## α′-InAg$_{3}$, at 5 GPa
DFT-PBEsol results
Poisson's ratio (Hill average): 0.383
longitudinal speed of sound in a polycrystal: 4.063 km/s
transverse speed of sound in a polycrystal: 1.769 km/s
elastic Debye temperature: 231.4 K

## rock-salt SrS (Fm$\bar{3}$m, No. 225)
DFT-PBEsol results
Poisson's ratio (Hill average): 0.233
longitudinal speed of sound in a polycrystal: 5.160 km/s
transverse speed of sound in a polycrystal: 3.044 km/s
elastic Debye temperature: 336.5 K

## rock-salt LiBr (Fm-3m), at 10 GPa
DFT-PBE results
Poisson's ratio (Hill average): 0.271
longitudinal speed of sound in a polycrystal: 5.068 km/s
transverse speed of sound in a polycrystal: 2.841 km/s
elastic Debye temperature: 369.3 K
lab value: LiBr (Fm-3m) at ambient pressure: longitudinal speed of sound 3.621 km/s (isotropic speed), Debye temperature 340 K (from measurements near half the Debye temperature); LiBr (NaCl structure, Fm-3m) at ambient pressure: transverse speed of sound 2.072 km/s (polycrystal, derived from elastic constants and density, VRH average); LiBr (rock salt, Fm-3m) at ambient pressure: Poisson's ratio 0.253 (295 K, Hill average of single-crystal elastic constants, ultrasonic pulse)

## Na (Im$\bar{3}$m, No. 229)
PET-OMAD-S (machine-learned potential) results
Poisson's ratio (Hill average): 0.377
lab value: Poisson's ratio 0.361 (Voigt-Reuss-Hill average of measured elastic constants)

## B1 RbI
DFT (LDA) results
Poisson's ratio (Hill average): 0.314
longitudinal speed of sound in a polycrystal: 2.427 km/s
transverse speed of sound in a polycrystal: 1.264 km/s
elastic Debye temperature: 118.6 K
lab value: Poisson's ratio 0.298 (rock salt, 300 K, Hill average of measured single-crystal constants, ultrasonic pulse), longitudinal speed of sound 2.25 km/s (at 298 K), transverse speed of sound 1.16 km/s (B1, polycrystal), Debye temperature 103 K (from elastic constants)

## GaP
DFT-PBEsol results
Poisson's ratio (Hill average): 0.241
Vickers hardness (empirical estimate): 8.084 GPa
longitudinal speed of sound in a polycrystal: 6.136 km/s
transverse speed of sound in a polycrystal: 3.585 km/s
elastic Debye temperature: 435.6 K
lab value: Poisson's ratio 0.31 (single crystal), Knoop hardness 9.45 GPa (25 g load, varies by ±1550 MPa with indenter orientation), longitudinal speed of sound 6.32 km/s (298 K), transverse speed of sound 3.75 km/s, Debye temperature 446 K (300 K)

## L12 AuCu3 (Pm-3m)
DFT-PBEsol results
Poisson's ratio (Hill average): 0.349
longitudinal speed of sound in a polycrystal: 4.431 km/s
transverse speed of sound in a polycrystal: 2.131 km/s
elastic Debye temperature: 304.8 K
lab value: Debye temperature 285 K (ordered L1_2, calorimetric)

## sphalerite-type CdSe
DFT-PBEsol results
Poisson's ratio (Hill average): 0.365
longitudinal speed of sound in a polycrystal: 3.611 km/s
transverse speed of sound in a polycrystal: 1.666 km/s
elastic Debye temperature: 183.5 K
lab value: CdSe (P63mc): Poisson's ratio 0.37, longitudinal speed of sound 3.86 km/s (single crystal, 300 K, piezoelectrically active mode), transverse speed of sound 1.54 km/s (single crystal, 300 K, piezoelectrically active shear mode), Debye temperature 180 K

## MgO (Fm-3m)
DFT-PBEsol results
Poisson's ratio (Hill average): 0.186
longitudinal speed of sound in a polycrystal: 9.527 km/s
transverse speed of sound in a polycrystal: 5.915 km/s
elastic Debye temperature: 920.8 K
lab value: Poisson's ratio 0.173 (treated as isotropic solid), longitudinal speed of sound 9.707 km/s (rock salt, 300 K, Hill average from single-crystal constants, ultrasonic pulse), transverse speed of sound 6.03 km/s, Debye temperature 942 K (periclase, 298 K, from elastic constants, from room-temperature elastic data)

## rock-salt SnSb
PET-OMAD-S (machine-learned potential) results
Poisson's ratio (Hill average): 0.287
longitudinal speed of sound in a polycrystal: 3.579 km/s
transverse speed of sound in a polycrystal: 1.956 km/s
elastic Debye temperature: 213.5 K
lab value: SnSb (rhombohedral, incommensurately modulated superlattice, R-3m): Debye temperature 208 K (calorimetric, specific heat)

## BaCl2 (Fm-3m), on the lattice of SrCl2
DFT-PBEsol results
Poisson's ratio (Hill average): 0.394
longitudinal speed of sound in a polycrystal: 4.424 km/s
transverse speed of sound in a polycrystal: 1.850 km/s
elastic Debye temperature: 206.5 K

## cubic SrCl$_{2}$, at 1.5 GPa
DFT-PBEsol results
Poisson's ratio (Hill average): 0.341
longitudinal speed of sound in a polycrystal: 4.486 km/s
transverse speed of sound in a polycrystal: 2.205 km/s
elastic Debye temperature: 247.0 K
lab value: SrCl2 (fluorite, Fm-3m) at ambient pressure: Poisson's ratio 0.313 (300 K, Hill average of single-crystal constants, pulse ultrasonic elastic constants), longitudinal speed of sound 4.284 km/s (single crystal, 298 K, isotropic Hill average from single-crystal elastic constants, Brillouin scattering), transverse speed of sound 2.173 km/s (298 K, isotropic Hill average from single-crystal constants, Brillouin scattering elastic constants), Debye temperature 238.4 K (300 K, from elastic constants, Hill average from single-crystal constants)

## rock-salt LaAs (Fm$\bar{3}$m, No. 225)
DFT-PBEsol results
Poisson's ratio (Hill average): 0.256
longitudinal speed of sound in a polycrystal: 4.509 km/s
transverse speed of sound in a polycrystal: 2.583 km/s
elastic Debye temperature: 279.7 K

## cubic BAs
DFT-PBEsol results
Poisson's ratio (Hill average): 0.151
longitudinal speed of sound in a polycrystal: 7.731 km/s
transverse speed of sound in a polycrystal: 4.955 km/s
elastic Debye temperature: 678.0 K
lab value: Poisson's ratio 0.22 (cubic), Debye temperature 800 K (zincblende)

## rock-salt BaO
DFT-PBEsol results
Poisson's ratio (Hill average): 0.292
longitudinal speed of sound in a polycrystal: 4.565 km/s
transverse speed of sound in a polycrystal: 2.473 km/s
elastic Debye temperature: 299.3 K
lab value: Poisson's ratio 0.282 (rock salt, 280 K, adiabatic, Hill average of single-crystal constants, ultrasonic pulse), longitudinal speed of sound 4.528 km/s (rock salt, 296 K, adiabatic, Hill average of single-crystal constants, ultrasonic pulse), transverse speed of sound 2.476 km/s (rock salt, 296 K, adiabatic, Hill average of single-crystal constants, ultrasonic pulse), Debye temperature 296.4 K (rock salt, 280 K, from elastic constants, Hill average of single-crystal constants)

## HgF2 (Fm-3m)
optB88-vdW results
Poisson's ratio (Hill average): 0.436
longitudinal speed of sound in a polycrystal: 3.437 km/s
transverse speed of sound in a polycrystal: 1.160 km/s
elastic Debye temperature: 160.2 K